Computed values

1. In3GaAlSb5 (Imm2), (100) surface, 9.0 Å film: MACE-MPA-0+D3(BJ) (machine-learned potential) specific surface energy 0.60 J/m2
2. Mn₂Rh₃Ge (P-3m1), Rh_Ge⁰, cell size N_atoms = 36: PBEsol mean density of states in a window of roughly ±0.4 eV centred on E_F 0.665 states/eV per atom, near-E_F spin polarization 50.59 %, cell spin magnetic moment 50.22 Bohr magnetons, maximum local spin moment 3.519 Bohr magnetons
3. Ti₄GaAlN₂ (P-6m2), v_Ti⁰ (site 2 of 2), 32-atom host supercell, chemical potentials taken from the elemental phases: r²SCAN+SOC energy of formation 3.37 eV
4. Ca₂Ir₄ZnP₃ (P-4m2), Caᵢ⁰, 30-atom host supercell, chemical potentials taken from the elemental phases: rev-vdW-DF2 (remark: doubtful: it includes the strain energy of another functional's geometry) energy of formation 3.79 eV
5. TiSn₂PtS₈ (P-3m1), Bi_Sn, 1 out of 6: r²SCAN+D3(BJ) lattice constant a 3.591 Å, lattice constant c 22.79 Å, average distance from the dopant site to its 6 nearest neighbors 2.680 Å, ΔV_atom/V_atom 0.970 %
6. Ca2Ru2BC (P4mm): PET-MAD-S 1.6 (machine-learned potential) atomic volume 19.7 Å3/atom
7. MgTiCuIn (P4mm): PBEsol c13 63.55 GPa, c33 113.5 GPa, c44 54.29 GPa, VRH Poisson's ratio 0.280, aggregate compressional wave velocity V_P 4.795 km/s, polycrystalline shear wave velocity 2.650 km/s
8. Ba₂PdSn₃ (Fmmm), v_Pd⁰, cell size N_atoms = 24: vdW-DF2 mean density of states in a window of roughly ±0.4 eV centred on E_F 0.588 states/eV per atom
9. Mg₂ScCu (P4mm): MACE-MPA-0 (machine-learned potential) c44 43.60 GPa, VRH Poisson's ratio 0.242
10. ScHfRuCo (F-43m), Ir_Co, 1 out of 8: r2SCAN (remark: doubtful: the cells may be in different spin or electronic states, so their differences needn't come from the stated change) lattice constant a 6.373 Å, average distance from the dopant site to its 8 nearest neighbors 2.784 Å, ΔV_atom/V_atom 1.788 %
11. MgSO₄ (I-4): r2SCAN calculated width of the largest electronic gap close to E_F 6.405 eV, calculated HOMO-LUMO gap 6.405 eV
12. HfPd₅Cu₂(100) surface (I4/mmm), 8.0 Å thick film: HSE06 calculated bandgap 0.00 eV
13. kyanite (Al2SiO5) (P-1), Mg substituting for Al (site 2 of 4), 1 in 8: PBEsol energy of substitution 3.39 eV
14. MnTe₂ (P-3m1): rVV10 mean density of states in a window of roughly ±0.2 eV centred on E_F 0.564 states/eV per atom, Fermi velocity averaged over the Fermi surface 4.390 10⁵ m/s, near-E_F spin polarization 27.33 %, maximum local spin moment 3.244 Bohr magnetons, m_L (most magnetic element) 0.077 Bohr magnetons, arithmetic mean of the Voigt and Reuss shear moduli 14.73 GPa [observed: MnTe2 (Pa-3): ordered moment 4.28 μB (for Mn, at 4 K)]
15. MgZn₆O₇ (R3m), v_Zn⁰ (site 3 of 6), 42-atom host supercell, chemical potentials taken from the elemental phases: r2SCAN energy of formation 6.16 eV
16. KNaTa₂O₆ (Fm-3m), Sr_K, 1 out of 4: HSE06 (remark: doubtful: it includes the strain energy of another functional's geometry) energy of substitution -1.79 eV
17. CuHg₂AlS₄ (I-4): r2SCAN directionally averaged hole effective mass (harmonic mean) 0.302 m₀, arithmetic mean of the Voigt and Reuss shear moduli 23.90 GPa, E_VRH 64.46 GPa, c11 92.59 GPa, c12 62.82 GPa, c13 60.83 GPa
18. In₄Sb₄SeS₃ (Cm): HSE06+D3 crystal density 4.839 g/cm^3, average nearest-neighbor distance 2.628 Å, lattice constant a 13.24 Å, cell length b 8.000 Å, lattice constant c 8.497 Å, β (conventional cell) 121.2 degrees
19. ZrWCoSi2 (I-4m2): SevenNet-0 (machine-learned potential) compression modulus 194 GPa
20. BaLaCuS₂Se (Cmcm), Se_S⁰, 36-atom host supercell, chemical potentials taken from the elemental phases: r²SCAN+D3(BJ) energy of formation 0.34 eV
21. Ga₆Se₅S (Cm), nanosheet, 1 layer thick: r²SCAN+D3(BJ) energy of cleavage 0.28 J/m2
22. NaAuCo₂O₄ (C2/m): HSE06 crystal density 7.665 g/cm^3, average nearest-neighbor distance 1.941 Å, lattice constant a 24.60 Å, cell length b 2.887 Å, lattice constant c 4.998 Å, β (conventional cell) 101.2 degrees
23. WMo₉(101) surface (P4/mmm), 9.2 Å thick film: WC electron work function 3.47 eV
24. tetragonal Zn₂TiO₄, Mn_Zn (4-fold site), 1 out of 8: DD-RSH-CAM calculated width of the largest electronic gap close to E_F 5.388 eV, calculated HOMO-LUMO gap 5.388 eV, cell spin magnetic moment 5 Bohr magnetons, maximum local spin moment 4.383 Bohr magnetons [observed: undoped Zn2TiO4 (cubic inverse spinel, Fd-3m): optical gap 3.44 eV (direct Tauc plot, phase assigned within multiphase powder, diffuse reflectance Tauc plot)]